| compound | symmetry | system | functional | remark | result | experiment |
|---|---|---|---|---|---|---|
| AsB5Ga3N7 | R3m, No. 160 | Be atom occupying a B lattice site (site 3 of 5), 20% Be | HSE06+D3(BJ) | - | density of states within about 0.4 eV of the Fermi level 0.106 states/eV per atom | - |
| Fe3Pt3V2 | Pmmm, No. 47 | neutral antisite vanadium on the Fe sublattice (site 1 of 3), 32-atom cell | DFT (PBEsol) | doubtful | density of states within about 0.4 eV of the Fermi level 0.871 states/eV per atom; spin polarisation near the Fermi level -35.06 %; net spin moment of the cell 12.62 μB; largest spin moment on one atom 2.457 μB | - |
| AlCTi3 | R-3m, No. 166 | - | BEEF-vdW | - | density of states within about 0.4 eV of the Fermi level 0.711 states/eV per atom | - |
| BiLa2Pd2 | P4/mbm, No. 127 | - | DFT-LDA | - | density of states within about 0.4 eV of the Fermi level 0.629 states/eV per atom | - |
| Al4GaLa2Si | Amm2, No. 38 | - | hybrid DFT (HSE06) | doubtful | density of states within about 0.4 eV of the Fermi level 0.226 states/eV per atom; energy of mixing from La2GaAl5 and La2GaSi5 in the Amm2 structure -32.56 meV/atom | - |
| CaP4Y2Zr | P2/m, No. 10 | Sc atom occupying a Zr lattice site, 1 in 4 | hybrid DFT (HSE06) | - | density of states within about 0.4 eV of the Fermi level 0.148 states/eV per atom | - |
| CaLa2Pd | Pnma, No. 62 | - | hybrid DFT (HSE06) | - | density of states within about 0.4 eV of the Fermi level 0.856 states/eV per atom | - |
| AgBa3Sr3Zn2 | P31m, No. 157 | - | DFT (r2SCAN) | - | density of states within about 0.4 eV of the Fermi level 1.174 states/eV per atom | - |
| PdAu14In | Amm2 | neutral Au vacancy (site 1 of 7), 32-atom cell | DFT-LDA | - | density of states within about 0.4 eV of the Fermi level 0.282 states/eV per atom | - |
| ZrIr2Pd | P4/mmm | - | r²SCAN+rVV10 | - | density of states within about 0.4 eV of the Fermi level 0.648 states/eV per atom | - |
| Ca6ZnAl | C2/m | neutral Zn vacancy, 32-atom cell | DFT (r2SCAN) | - | density of states within about 0.4 eV of the Fermi level 0.831 states/eV per atom | - |
| CaNbO6Sr2 | P2_1/c, No. 14 | neutral antisite Sr on the Ca sublattice, 40-atom cell | DFT (PBEsol) | - | density of states within about 0.4 eV of the Fermi level 0.952 states/eV per atom | - |
| L21 Fe2MnSi | - | Y atom occupying a Mn lattice site, 1 in 8 | SOGGA11 | - | density of states within about 0.4 eV of the Fermi level 0.851 states/eV per atom; spin polarisation near the Fermi level 66.39 %; net spin moment of the cell 20 μB; largest spin moment on one atom 2.632 μB | - |
| TiW2 | Fd-3m, No. 227 | Zr atom occupying a Ti lattice site, 1 in 8 | DFT (r2SCAN) | - | density of states within about 0.4 eV of the Fermi level 0.468 states/eV per atom | - |
| Ga5Mn2 | P4/mbm, No. 127 | - | DFT (r2SCAN) | - | density of states within about 0.4 eV of the Fermi level 0.335 states/eV per atom; spin polarisation near the Fermi level 12.70 %; largest spin moment on one atom 2.770 μB | ordered moment 1.777 μB (for Mn, neutron diffraction) |
| InS2Sc4 | P2_1/m, No. 11 | Se atom occupying a S lattice site, 1 in 8 | DFT-LDA | - | density of states within about 0.4 eV of the Fermi level 0.680 states/eV per atom | - |
| Mo5N4Ti2V | Pmm2, No. 25 | neutral vacant Mo site (site 1 of 5), 24-atom cell | hybrid DFT (HSE06) | - | density of states within about 0.4 eV of the Fermi level 0.398 states/eV per atom | - |
| As2La4SbTe | P2/m, No. 10 | neutral vacant La site (next to 3 As, 1 Sb and 2 Te), 32-atom cell | optB88-vdW | - | density of states within about 0.4 eV of the Fermi level 0.200 states/eV per atom | - |
| TiWCN | P3 | neutral Ti vacancy (site 1 of 3), 36-atom cell | DFT (PBEsol) | - | density of states within about 0.4 eV of the Fermi level 0.351 states/eV per atom | - |
| CaIr2Ti2 | I4/mmm, No. 139 | neutral Ir interstitial, 25-atom cell | r²SCAN+SOC | - | density of states within about 0.4 eV of the Fermi level 0.572 states/eV per atom | - |
| TaTi3C4 | Pm-3m | neutral C vacancy (next to 6 Ti), 32-atom cell | hybrid DFT (HSE06) | - | density of states within about 0.4 eV of the Fermi level 0.209 states/eV per atom | - |
| NbO12Ti5 | C2/m, No. 12 | neutral vacant O site (site 1 of 5), 36-atom cell | optPBE-vdW | - | density of states within about 0.4 eV of the Fermi level 0.467 states/eV per atom | - |
| Ag2CaGa2 | I4/mmm, No. 139 | - | DFT (r2SCAN) | - | density of states within about 0.4 eV of the Fermi level 0.466 states/eV per atom | - |
| Co2PdSi2 | P4/mbm, No. 127 | Ge atom occupying a Si lattice site, 1 in 12 | hybrid DFT (HSE06) | - | density of states within about 0.4 eV of the Fermi level 0.365 states/eV per atom | - |
| A15 niobium-tin | - | Y atom occupying a Nb lattice site, 1 in 24 | MS-B86bl | - | density of states within about 0.4 eV of the Fermi level 1.091 states/eV per atom | - |
| In2Te | P-3m1 | - | r²SCAN+SOC | doubtful | density of states within about 0.4 eV of the Fermi level 0.272 states/eV per atom | - |
| BaGeNi | Pnma, No. 62 | - | vdW-DF2 | - | density of states within about 0.4 eV of the Fermi level 0.684 states/eV per atom | - |
| keithconnite (Pd20Te7) | - | Se atom occupying a Te lattice site (12-fold site), 1 in 14 | DFT (PBEsol) | - | density of states within about 0.4 eV of the Fermi level 0.443 states/eV per atom | - |
| NbWIrO9 | P3 | - | DFT-LDA | - | density of states within about 0.4 eV of the Fermi level 0.378 states/eV per atom | - |
| CaRh9Y2 | C2/m, No. 12 | neutral vacant Rh site (site 1 of 3), 36-atom cell | DFT (r2SCAN) | - | density of states within about 0.4 eV of the Fermi level 0.947 states/eV per atom | - |
| La2Pt4Al3Si | P-4m2 | neutral Pt interstitial, 30-atom cell | DFT (PBEsol) | - | density of states within about 0.4 eV of the Fermi level 0.557 states/eV per atom | - |
| ordered Hf0.2Zr0.8Se1.4Te0.6 | P3m1, No. 156 | - | HSE06+D3(BJ) | - | density of states within about 0.4 eV of the Fermi level 0.140 states/eV per atom | - |